First-principles data

CuIn4 [Ccce], (110) surface, 11.0 Å film by DFT (LDA) → theoretical energy gap 0.00 eV
HfO₄Si(0 1 0) surface [Cmmm], 9.8-Å-thick slab by HSE06@PBE → theoretical energy gap 2.99 eV; vs lab value: bulk HfO4Si (amorphous): band gap = 6.0 eV
HgIrO3 [Cmcm] by DFT-PBE → theoretical energy gap 0.00 eV
NbP₃Ta₂, (10-10)-oriented slab, ~10 Å slab cut parallel to {11-20} of the hexagonal parent structure, with Zr occupying the outermost Ta sites by DFT (LDA) → theoretical energy gap 0.00 eV
FeMnO₂ [I4₁/amd] by DFT-PBE → theoretical energy gap 0.00 eV
CuPt-ordered GaP₀.₅As₀.₅(11-20) surface, 4.0-Å-thick slab by HSE06@PBE → theoretical energy gap 2.44 eV; vs lab value: bulk GaP0.5As0.5 (alloy, F-43m): band gap = 2.0 eV (300 K)
ordered Mg₀.₅Zn₀.₅O [Cm] by HSE06@PBE → theoretical energy gap 3.71 eV; vs lab value: Mg0.5Zn0.5O (alloy): band gap = 4.5 eV (film)
NaLiS [F-43m] by HSEsol → theoretical energy gap 3.99 eV
ordered Sn₀.₅Ge₀.₅Bi₂Te₄ [C2/m], 2D form, 2-layer by rev-vdW-DF2 → theoretical energy gap 0.55 eV
ordered Zn₀.₃₇₅Hg₀.₁₂₅Cd₀.₅Te [C2] by DFT-PBEsol → theoretical energy gap 0.59 eV
BaCO3 [Pnma], (001) surface, 4.4 Å film by PBE+D3(BJ) → theoretical energy gap 3.51 eV
ordered CuIn₀.₅Al₀.₅O₂ [R-3m] by RPBE+D3 → theoretical energy gap 0.81 eV
SnPt2S6 [C2/m], sheet, 2 layers by r²SCAN+rVV10 → theoretical energy gap 1.53 eV
alpha-OSn, 2D form, layer count 1 by r²SCAN+D3(BJ) → theoretical energy gap 3.42 eV; vs lab value: OSn (P4/nmm): optical gap = 4.2 eV (nanostructure, 1 layer, electron energy-loss onset)
AgCu3O2 [R-3m], (0001) surface, 9.2 Å film by DFT-PBE → theoretical energy gap 0.92 eV
monoclinic Ga₂O₃(1 0 0) surface, 12.1-Å-thick slab by PBE0@PBE → theoretical energy gap 4.44 eV; vs lab value: bulk Ga2O3 (β, C2/m): optical gap = 4.7 eV (single crystal, (100) face, UV transmission)
molybdomenite (O₃PbSe), (0 0 1) slab, 6.4-Å-thick slab by DFT-r2SCAN → theoretical energy gap 4.19 eV; vs lab value: bulk O3PbSe (P21/m): band gap = 3.17 eV
cubic K2CrF6 [Fm-3m] by DFT-PBE → theoretical energy gap 0.00 eV
ordered Hf₀.₅Zr₀.₅Se₂ [C2/m], 2D form, layer count 1 by r²SCAN+D3(BJ) → theoretical energy gap 0.86 eV
BCa₂Si₃ [R32] by WC → theoretical energy gap 0.00 eV
ordered ZnSe₀.₂₅S₀.₇₅ [Cm] by DFT (LDA) → theoretical energy gap 1.75 eV
BiLi₉Sb₂ [Immm] by DFT-PBEsol → theoretical energy gap 0.58 eV
Li₂OS [P6₃mc] by PBE+D3(BJ) (remark: doubtful: so small a gap may close between the k-points) → theoretical energy gap 0.03 eV
ordered Sc₀.₇₅In₀.₂₅N(11-20) surface [R-3m], 6.4-Å-thick slab by DFT-PBEsol → theoretical energy gap 0.94 eV
BN [Fmm2], 2D form, layer count 1 by DFT-r2SCAN → theoretical energy gap 5.25 eV; vs lab value: BN (hexagonal, P63/mmc): band gap = 5.9 eV (monolayer, 298 K, approximate value)
Li₃N [P6/mmm] by DFT-PBEsol → theoretical energy gap 1.09 eV; vs lab value: band gap = 2.2 eV (300 K)
TiNiSi [F-43m] by DFT (LDA) → theoretical energy gap 0.79 eV
Al₂As₅BIn₂(0 1 0) surface [Cm], 7.9-Å-thick slab by DFT (LDA) → theoretical energy gap 0.88 eV
OPb [P4/nmm], 2D form, 3-layer by HSE06@PBE → theoretical energy gap 2.44 eV; vs lab value: bulk OPb (α, P4/nmm): band gap = 1.96 eV (direct)
alpha-Bi₂Mg₃(11-20) surface, 4.7-Å-thick slab by DFT-HSE06 → theoretical energy gap 1.47 eV; vs lab value: Bi2Mg3 (amorphous): optical gap = 0.42 eV (film, annealed at 200 K, 40.4 at.% Bi, optical absorption)
Hf₂O₈SnZr [Pm] by HSE06@PBE → theoretical energy gap 4.18 eV
4H diamond (C), (0001) slab, 8.3 Å slab, dangling bonds saturated with H by DFT-PBEsol → theoretical energy gap 2.72 eV; vs lab value: bulk C (diamond, Fd-3m): band gap = 5.4 eV (298 K)